1. Ruddlesden–Popper KLaTiO4: GGA-PBEsol lattice parameter a 3.819 Å, c lattice constant 13.42 Å, theoretical density 4.921 g/cc, mean nearest-neighbor separation 2.110 Å, shortest K–neighbor distance in the first coordination shell 2.712 Å, largest K–ligand distance in the first coordination shell 2.760 Å; vs expt.: a = 3.842, c = 13.47 Å (298 K, X-ray powder diffraction)
2. orthorhombic ZrTiSi2 [Pmmn, #59]: GGA-PBEsol heat of formation -0.64 eV/atom
3. tetragonal Zn5S4Te [I-4m2, #119], under biaxial strain of +0.5% in the (001) plane: PET-OMAD-S (machine-learned potential) E_strain 0.273 meV/atom, mean in-plane stress σ∥ (positive = tensile) 0.418 GPa
4. orthorhombic Co3Ni2Si10 [Immm, #71], under biaxial strain of -3% in the (001) plane: SevenNet-l3i5 (machine-learned potential) E_strain 17.03 meV/atom, mean in-plane stress σ∥ (positive = tensile) -7.448 GPa